Simulation summary

Crystal  Space group  Case  Method  Result  lab value
ordered Hf0.25Ti0.75C  C2/m, #12  -  r²SCAN  volume 11 Å³/atom  -
Ba3H5I  R3m, #160  -  r2SCAN+rVV10  bulk modulus 28 GPa  -
TiNb7  Im-3m, #229  -  r²SCAN  density 8.10 g/cm³; energy above competing phases 17 meV/atom; cohesive energy 6.20 eV/atom; states at Fermi level 1.41 per eV per atom  -
Sc3Zr5N8  R-3m  interstitial F  r²SCAN  binding energy of one added F atom 0.84 eV; volume that one added F atom takes up 11.7 Å³; change of the cell's net moment with one F atom added 0.00 μB  -
Ba2ZnTeO6  C2/m  -  r2SCAN+rVV10, with faces that a learned potential relaxed and DFT didn't  formation energy of a 5 nm particle, from slabs that a learned potential relaxed and DFT didn't -2.162 eV per atom  -
V8N  P42/mnm, #136  -  r2SCAN+rVV10  formation energy -0.4 eV/atom  -
Ti2Ni3Zn  P63/mmc, #194  (0001) face  r²SCAN  work function 3.7 eV  -
La4MgSi3O13  P63, #173  -  r²SCAN  density 5.23 g/cm³; energy above competing phases -4 meV/atom; cohesive energy 6.75 eV/atom  -
monoclinic LaTaO4  -  -  r²SCAN  volume 14 Å³/atom  volume 13.59 Å³/atom (diffraction)
Cu3Si  P63/mmc, #194  (10-10) face  r²SCAN  work function 4.6 eV  -
monazite-type BiPO4  P21/c, #14  -  r²SCAN  bulk modulus 108 GPa  bulk modulus 117 GPa (high-pressure powder X-ray diffraction)
Ti3Ge  I-4, #82  no spin  r²SCAN  volume 17 Å³/atom  -